Simulation summary

Ti2Pt3S5Se5 (P3m1) by rev-vdW-DF2 → cell volume per atom 20 Å3/atom
Mn5Te4 (I4/m, no. 87) by PBEsol → cell volume per atom 18 Å3/atom
Co8Ni (I4/mmm, no. 139) by r2SCAN → cell volume per atom 11 Å3/atom
Ca2TiGeO6 (I4/m, no. 87) by MS2 → cell volume per atom 11 Å3/atom
B2 TiPd (Pm-3m, no. 221), at 5 GPa by HSE06 → cell volume per atom 15 Å3/atom [experiment: TiPd (Pm-3m) at ambient pressure: volume = 16.08 Å³/atom (diffraction)]
CsCoTiO4 (Cm, no. 8) by PBE+U → cell volume per atom 20 Å3/atom
Pb3MgS4 (Pmm2) by PBEsol → cell volume per atom 24 Å3/atom
ordered Cd0.5Zn0.5Te (P-4m2, no. 115), uniaxially strained by +3% along [110] by HSE06 → cell volume per atom 32 Å3/atom
Ag2CoSnS4 (I-4, no. 82), (001) biaxial strain, ε = +1% by MACE-MPA-0 (machine-learned potential) → cell volume per atom 23 Å3/atom
MgZn4S3Se2 (Imm2, no. 44) by optPBE-vdW → cell volume per atom 22 Å3/atom
NbMnAl (P6_3/mmc, no. 194), antiferromagnetic order between adjacent (0001) planes by PBEsol → cell volume per atom 14 Å3/atom
monoclinic wolframite-type CuWO4 (P2/c) by PBEsol (remark: not the ground state) → cell volume per atom 11 Å3/atom [experiment: CuWO4 (P-1): volume = 11.10 Å³/atom (diffraction)]
Cu5PtNi2 (I4/mmm, no. 139) by HSE06 → cell volume per atom 12 Å3/atom
C16H28N2S2Zn (C2, no. 5) by BEEF-vdW → cell volume per atom 10 Å3/atom
Cu2InGaS4 (I-42m), at 6 GPa by PBEsol → cell volume per atom 18 Å3/atom
ordered Sn0.5Ge0.5Pb3 (Pmm2, no. 25), at 0.5 GPa by PBEsol → cell volume per atom 37 Å3/atom